DFT results

[PBE] Ta3Fe2Rh (space group Cmmm): V/N = 15.1 Å^3/atom
[WC] diamond cubic Si (space group Fd-3m): V/N = 20.4 Å^3/atom; vs measured: volume = 20.02 Å³/atom (diffraction)
[PET-OMAD-S (machine-learned potential)] MgCd3S2Se2 (space group Cm): V/N = 25.8 Å^3/atom
[PBE] YZnSn (space group Imma): theoretical band gap = 0.00 eV
[PBE] Mn3Ni6InGa2 (space group P-3m1), -1.2% biaxial strain in the (0001) plane: net magnetic moment μ = 1.02 μB per atom
[PET-OMat-S (machine-learned potential)] ordered InSb0.5As0.5 (space group P1): E_form = -0.16 eV atom⁻¹
[GFN1-xTB (tight binding)] Si2CGe (space group Pmn2_1), (001) in-plane biaxial strain of +0.75%: V/N = 16.3 Å^3/atom
[MACE-MPA-0 (machine-learned potential)] Mg4Ni3 (space group C2/m), -1.5% biaxial strain in the (001) plane: V/N = 16.2 Å^3/atom
[PBEsol] In5Sb4Bi (space group Imm2), +0.75% biaxial strain in the (001) plane: elastic strain energy = 0.603 meV atom⁻¹, mean in-plane stress σ∥ (positive = tensile) = 0.383 GPa
[PBE] MgCd2ZnO4 (space group Pmmm), at a pressure of 3 GPa: theoretical band gap = 0.00 eV
[PET-OMAD-S+D3(BJ) (machine-learned potential)] Mg2ZnCl6 (space group C2/m): isotropic shear modulus μ (Hill approximation) = 13.89 GPa, isotropic Young's modulus in the Voigt–Reuss–Hill (VRH) scheme = 35.41 GPa, Poisson's ratio from the Hill-averaged bulk and shear moduli = 0.274
[PBE] Sc2InN3 (space group P-3m1): lowest ω_opt(Γ) (< 0 if imaginary) = 112.2 cm-1, one-third of the trace of the high-frequency dielectric tensor = 9.552, long-wavelength refractive index n∞ averaged over polarisation directions = 3.091